First-principles data

compound; experiment; functional; remark; maximum zone-center phonon frequency (no LO-TO splitting) [cm^-1]
w-boron nitride; BN (hexagonal, AA' stacking, P63/mmc): highest zone-centre phonon = 1366 cm⁻¹ (Raman spectroscopy); GGA-PBEsol; without LO-TO splitting; 1116